DFT results

Q: What does HSE03 give for AgSnGaF6 (space group P312) (-3% biaxial strain in the (11-20) plane, other dimensions held)?
A: The theoretical minimum direct band gap is 4.243 eV.

Q: What does mBEEF give for tetragonal lanthanum vanadate (at 4.5 GPa)?
A: The mean atomic volume is 14.7 Å³/atom.
When LaVO4 (P21/c) at ambient pressure is measured, the volume is 13.91 Å³/atom (diffraction).

Task: estimate the DFT-r2SCAN result for TaNO (space group I41md) (+0.75% biaxial strain in the (001) plane).
Answer: static k value 35.0

Q: What does PET-MAD-S 1.6 (machine-learned potential) give for Ba2Zn2SiGa (space group P-6m2) (remark: without LO-TO splitting)?
A: The highest Γ-point phonon frequency is 246 cm^-1.

Task: estimate the r²SCAN+rVV10 result for SnSeS4 (space group P2/m) (at 8 GPa).
Answer: lattice constant a 5.341 Å, unit cell dimension b 3.546 Å, length of lattice vector c 6.038 Å, ρ 4.733 g/cc, average nearest-neighbor distance 2.493 Å and shortest bond length from Sn to its first coordination sphere 2.522 Å

Q: What does AM05 give for molybdenum diarsenide (space group P63/mmc)?
A: The mean atomic volume is 18.5 Å³/atom.
Experiment gives MoAs2 (C2) a volume of 16.77 Å³/atom (diffraction).

Q: What does DFT (LDA) give for In2AlGaSe4 (space group I-42m)?
A: The mean atomic volume is 23.8 Å³/atom.

Q: What does HISS give for Mg3HgS4 (space group Cmmm) (+5.4% shear strain between [100] and [010])?
A: The theoretical minimum direct band gap is 1.562 eV, the energy difference ΔE with respect to the unstrained lattice is 8.213 meV atom⁻¹ and the shearing stress (τ) is 2.645 GPa.

Task: estimate the DFT-HSE06 result for In2AlP2Sb (space group P3m1).
Answer: mean atomic volume 26.7 Å³/atom

Task: estimate the DFT-HSE06 result for MgHg2ZnS4 (space group I-42m).
Answer: formation enthalpy -0.75 eV per atom

Q: What does DFT-PBEsol give for ScNi4Pb (space group Cmmm)?
A: The lowest zone-center optical phonon frequency (negative if imaginary) is -41.55 cm^-1.

Q: What does DFT-PBEsol give for KBrCl2 (space group R-3m) (+4.5% shear strain between [1-100] and [0001])?
A: The static k value is 6.0.

Q: What does DFT (LDA) give for Ba2CuAuO4 (space group P4/mmm) (-1% biaxial strain in the (100) plane)?
A: The D(E) averaged from about 0.2 eV below to about 0.2 eV above EF is 0.731 states/eV per atom and the maximum local spin moment is 0.001 Bohr magnetons.

Task: estimate the DFT-PBEsol result for Pt7Ni (space group Fm-3m).
Answer: spin polarization ratio near the Fermi energy -25.79 %, GH 86.11 GPa, modulus of elasticity (Hill average) 234.2 GPa, elastic modulus C11 367.0 GPa, elastic modulus C12 234.0 GPa and elastic modulus C44 102.4 GPa

Task: estimate the rMS-RPBEl result for TiIn6 (space group Fm-3m).
Answer: mean atomic volume 24.5 Å³/atom

Task: estimate the DFT-PBEsol result for TaNb2Ru2N5 (space group P3m1).
Answer: lowest zone-center optical phonon frequency (negative if imaginary) -183.9 cm^-1

Q: What does DFT-PBEsol give for Hf3ZrTa2N6 (space group C2)?
A: The D(E) averaged from about 0.4 eV below to about 0.4 eV above EF is 0.337 states/eV per atom and the highest Γ-point phonon frequency of the simulation cell is 588.8 cm^-1.

Task: estimate the SCAN result for HfRuRhGa (space group F-43m) (+3% biaxial strain in the (001) plane).
Answer: mean atomic volume 15.4 Å³/atom

Task: estimate the DFT-HSE06 result for SrMg2Sb2 (space group P-3m1).
Answer: theoretical VBM–CBM gap 1.48 eV

Q: What does DFT-PBEsol give for MoTa2W3 (space group P4/mmm)?
A: The formation enthalpy is -0.10 eV per atom.

Task: estimate the DFT-HSE06 result for Sc5Co4Ni (space group P4/mmm).
Answer: lowest zone-center optical phonon frequency (negative if imaginary) 76.44 cm^-1

Q: What does DFT-HSE06 give for Sc2AsO (space group R-3m)?
A: The theoretical VBM–CBM gap is 0.00 eV.

Q: What does DFT-r2SCAN give for NaBiSSe (space group R3m)?
A: The lattice constant a is 4.120 Å, the length of lattice vector c is 20.71 Å, the ρ is 5.612 g/cc and the average nearest-neighbor distance is 2.894 Å.

Q: What does DFT-HSE06 give for Ba2SiGeO6 (space group P21)?
A: The average electron effective mass is 0.43 m₀.